DFT results

We ran G₀W₀@r2SCAN on NaLiNb2Te4 (space group P-3m1) (start: r²SCAN) and found that its min. Eg^dir (G0W0, r2SCAN start) is 1.22 eV and its direct QP gap minus fundamental QP gap (G_0W_0 from r2SCAN) is 0.40 eV.

We ran r2SCAN+rVV10 on In6As2Se5S (space group Pmm2) and found that its bulk modulus B is 32 GPa.

We ran r2SCAN+U on Ca4 Fe14 O25 (space group #155) and found that its bulk modulus B is 162 GPa.

Experiment gives O7 P2 V1 (P21) a volume of 12.38 Å³/atom (diffraction). We ran r²SCAN on O7 P2 V1 (space group #43) and found that its mean atomic volume is 12.8 A^3/atom.

When the (21-3) facet of Nb4 O24 Sn7 (space group #10) is calculated with r²SCAN, the surface energy is 1.40 J m-2.

We ran a hybrid's calculation of manganese's light (HSE06 ΔSCF on r2SCAN+U's structure, scaled to measurement) on F6 Hf1 Mg1 (space group #225) and found that its Mn²⁺ emission energy is 2.2 eV.

When NaLi2SF (space group I4/mcm) is calculated with G₀W₀@r2SCAN, the theoretical G₀W₀ gap is 6.19 eV.

When the (100) facet of Ba1 O6 Sr1 Te2 (space group #4) is calculated with r2SCAN+rVV10, the ionisation energy I at the semilocal level is 5.73 eV and the semilocal electron affinity χ = E_vac − EC is 1.63 eV.

We ran r²SCAN on B7 N7 S8 W4 (space group #174) and found that its magnetic moment is 0.00 Bohr magnetons per atom.

We ran r²SCAN on the (310) facet of Cs1 Cu1 Te4 W1 (space group #82) (remark: may be polar) and found that its surface energy is 0.16 J m-2.

When Ge3 La1 Rh1 (space group #223) is calculated with r²SCAN, the mean atomic volume is 19.3 A^3/atom.

When Cu1 O6 Sc1 Y2 (space group #2) is calculated with r²SCAN, the ΔHf is -3.05 eV per atom.

When Be1 Ge1 La1 (space group #194) is calculated with r²SCAN, the volumetric mass density is 5.82 g/cm3, the decomposition energy (negative if stable) is -18 meV atom⁻¹, the E_coh is 4.56 eV per atom and the total density of states (TDOS) at EF is 0.48 per eV per atom.

We ran r2SCAN+rVV10 on the (11-23) facet of Ge1 Te5 Zn4 (space group #156) (remark: perhaps lowered by a distortion) and found that its surface energy is 0.52 J m-2.

When Cr2 Ir1 Nb3 O12 (space group #109) is calculated with r2SCAN+U, the shear modulus is 97 GPa and the Young modulus is 255 GPa.

We ran r²SCAN on Al2 Ir1 Y1 (space group #63) and found that its ΔHf is -0.93 eV per atom.

When Ir3 Ni2 Zn3 (space group #123) is calculated with GGA-PBEsol, the bulk modulus B is 223 GPa.

We ran r2SCAN+D4 on Ge5As2Te8 (space group P-3m1) and found that its formation energy of a surface Te vacancy is 1.05 eV.

We ran r²SCAN on Ge7 Ni18 Si2 (space group #187) and found that its mean atomic volume is 11.6 A^3/atom.

We ran r²SCAN on La2CuGa3 (space group P-6m2) and found that its ΔHf is -0.64 eV per atom.

We ran r²SCAN on the (010) facet of Al1 Ga2 In1 O6 (space group #15) and found that its surface energy is 1.34 J m-2.

When Ca4 Sb1 Se3 (space group #71) is calculated with HSE06, the theoretical E_gap is 0.81 eV.

When Bi2 Cu1 Ni1 (space group #164) is calculated with r²SCAN, the shear modulus is 35 GPa and the Young modulus is 93 GPa.

We ran HSE06 on C1 Ca4 N4 (space group #62) and found that its theoretical direct gap Eg^dir is 2.65 eV, its volumetric mass density is 2.70 g/cm3 and its decomposition energy (negative if stable) is 42 meV atom⁻¹.